{"formula": "ordered GaTe0.5Se0.5", "sg": "Cm, no. 8", "case": "two-dimensional (2D) nanosheet, 1 monolayer", "xc": "HSE06@PBE", "remark": "doubtful", "IP [eV]": 5.66}
{"formula": "Rh2O3", "sg": "R-3c", "xc": "HSE06@PBE", "theoretical direct band gap [eV]": 2.179, "measured": "Rh2O3 (III, Pbca): band gap = 1.2 eV"}
{"formula": "LaIr2Si2", "sg": "P4/nmm", "xc": "DFT (LDA)", "D(E) averaged from about 0.2 eV below to about 0.2 eV above E_F [states/eV per atom]": 0.602}
{"formula": "L12 Fe3Pt(111) surface", "sg": "Pm-3m, no. 221", "case": "t_film = 4.2 Å", "xc": "DFT-PBEsol", "D(E) averaged from about 0.2 eV below to about 0.2 eV above E_F [states/eV per atom]": 1.318, "spin polarisation near the Fermi level [%]": -64.09, "largest local spin magnetic moment μ_spin [μ_B]": 2.777}
{"formula": "TiS3", "sg": "P21/m, no. 11", "case": "two-dimensional (2D) nanosheet, 3-layer-thick film", "xc": "DFT (LDA)", "theoretical band gap [eV]": 0.17, "measured": "bulk TiS3 (P21/m): band gap = 1.3 eV"}
{"formula": "Li2H4O2BrCl", "sg": "P21/m, no. 11", "xc": "DFT-PBEsol", "polycrystalline shear modulus in the Voigt-Reuss-Hill approximation [GPa]": 16.11, "Young's modulus (Voigt–Reuss–Hill average) [GPa]": 40.66, "highest Γ-point phonon frequency of the simulation cell [cm-1]": 3326, "mixing energy relative to LiH2OCl and LiH2OBr in the Cmcm structure [meV per atom]": 3.552, "Poisson's ratio ν_H in the Hill approximation": 0.262, "polycrystalline P-wave velocity [km/s]": 4.574}
{"formula": "LaGdO2S", "sg": "P3m1, no. 156", "xc": "SevenNet-0 (machine-learned potential)", "polycrystalline shear modulus in the Voigt-Reuss-Hill approximation [GPa]": 48.33, "Young's modulus (Voigt–Reuss–Hill average) [GPa]": 125.4, "elastic modulus C11 [GPa]": 164.1, "elastic modulus C12 [GPa]": 77.52, "elastic modulus C13 [GPa]": 72.72, "elastic modulus C33 [GPa]": 154.1}
{"formula": "CdZn5Se6", "sg": "P3m1, no. 156", "xc": "DFT (LDA)", "volume per atom [Å³/atom]": 22.4}
{"formula": "MnFeNi", "sg": "I4mm, no. 107", "case": "neutral manganese vacancy defect, 54-atom cell, μ_i = μ_i(pure element)", "xc": "DFT-PBE", "formation enthalpy [eV]": 1.41}
{"formula": "ZnO", "case": "(110) film, about 10 Å thick", "xc": "DFT-PBE", "theoretical band gap [eV]": 1.14}
{"formula": "LaSbTe(100) surface", "sg": "P4/nmm, no. 129", "case": "t_film = 8.7 Å", "xc": "DFT-PBEsol", "IP [eV]": 4.36}
{"formula": "C15 YIr2", "case": "neutral iridium vacancy defect, Ir-rich limit, 24-atom supercell", "xc": "DFT-r2SCAN", "formation enthalpy [eV]": 2.42}
{"formula": "ZrAlN2(10-10) surface", "sg": "P-3m1, no. 164", "case": "t_film = 5.2 Å", "xc": "DFT-PBE", "surface energy per unit area [J/m2]": 1.61}
{"formula": "TiMo(100) surface", "sg": "Cmmm, no. 65", "case": "t_film = 9.5 Å", "xc": "PET-MAD-S 1.6 (machine-learned potential)", "surface energy per unit area [J/m2]": 2.70}
{"formula": "PtAgCu2(110) surface", "sg": "Pmm2, no. 25", "case": "t_film = 8.8 Å", "xc": "DFT-PBEsol", "work function Φ [eV]": 5.02}
{"formula": "InGaAs2", "sg": "Pmn21", "case": "(100) surface, 16.5 Å film", "xc": "DFT-r2SCAN", "average nearest-neighbor distance [Å]": 2.489, "extent of the slab's atomic coordinates along the surface normal [Å]": 15.29, "shortest interatomic distance [Å]": 2.406}
{"formula": "Ga4Se3S", "sg": "P3m1", "case": "neutral H interstitial, 32-atom cell", "xc": "PBE+D3(BJ)", "remark": "doubtful", "theoretical width of the largest electronic gap close to E_F [eV]": 0.442}
{"formula": "ordered TiGe0.5Si1.5(100) surface", "sg": "C2, no. 5", "case": "t_film = 8.4 Å", "xc": "DFT-r2SCAN", "D(E) averaged from about 0.2 eV below to about 0.2 eV above E_F [states/eV per atom]": 0.416}
{"formula": "TaNbC2", "sg": "P-6m2", "case": "(11-20) surface, 6.1 Å film", "xc": "DFT-PBE", "work function Φ [eV]": 3.79}
{"formula": "β-HgS", "case": "neutral mercury self-interstitial, Hg-rich limit, 32-atom supercell", "xc": "DFT (LDA)", "remark": "doubtful: it includes the strain energy of another functional's geometry", "formation enthalpy [eV]": 2.56}
{"formula": "ThGe2(001) surface", "sg": "Cmcm, no. 63", "case": "t_film = 4.0 Å", "xc": "DFT-PBEsol", "surface energy per unit area [J/m2]": 1.14}
{"formula": "Hf3SSe5", "sg": "Cm, no. 8", "xc": "r2SCAN+D3(BJ)", "mean layer spacing [Å]": 6.172}
{"formula": "ordered Al0.5In0.5N", "sg": "P-4m2, no. 115", "xc": "DFT-r2SCAN", "volume per atom [Å³/atom]": 12.8}
{"formula": "ordered Zr0.2Ti0.8N(001) surface", "sg": "I4/m, no. 87", "case": "t_film = 6.4 Å", "xc": "DFT-PBEsol", "average nearest-neighbor distance [Å]": 2.049, "extent of the slab's atomic coordinates along the surface normal [Å]": 4.506, "shortest interatomic distance [Å]": 1.988}
{"formula": "CoNi3Si8", "sg": "Cmmm, no. 65", "xc": "DFT-r2SCAN", "D(E) averaged from about 0.4 eV below to about 0.4 eV above E_F [states/eV per atom]": 0.188}
{"formula": "Pt3Ni4Ge3Si", "sg": "P3m1, no. 156", "case": "antimony incorporated on the germanium sublattice (next to 3 Ni and 3 Pt), with 11.1% antimony", "xc": "optB88-vdW", "D(E) averaged from about 0.4 eV below to about 0.4 eV above E_F [states/eV per atom]": 0.411}
{"formula": "K6NbSbSe8", "sg": "R3, no. 146", "xc": "PET-OMat-S (machine-learned potential)", "transverse elastic wave velocity in the polycrystal [km/s]": 1.497, "θ_D^el [K]": 153.2}
{"formula": "CaMg", "sg": "R-3m", "case": "(11-20) surface, 3.7 Å film", "xc": "PET-OMat-S (machine-learned potential)", "surface energy per unit area [J/m2]": 0.50}
{"formula": "Ga5AlSb6", "sg": "Pm, no. 6", "xc": "DFT (LDA)", "remark": "doubtful: the gap is so narrow that the bands may be inverted", "effective mass of electrons [m_e]": 0.02}
{"formula": "ordered Sn0.125Ge0.25Si0.625", "sg": "Amm2, no. 38", "xc": "DFT (LDA)", "volume per atom [Å³/atom]": 21.6}
{"formula": "SbAs", "sg": "C2/m", "xc": "DFT-PBE", "volume per atom [Å³/atom]": 26.9, "measured": "SbAs (R-3m): volume = 25.35 Å³/atom (diffraction)"}
{"formula": "ordered InBr0.25Cl0.75", "sg": "Cm, no. 8", "xc": "DFT-r2SCAN", "effective mass of electrons [m_e]": 0.29}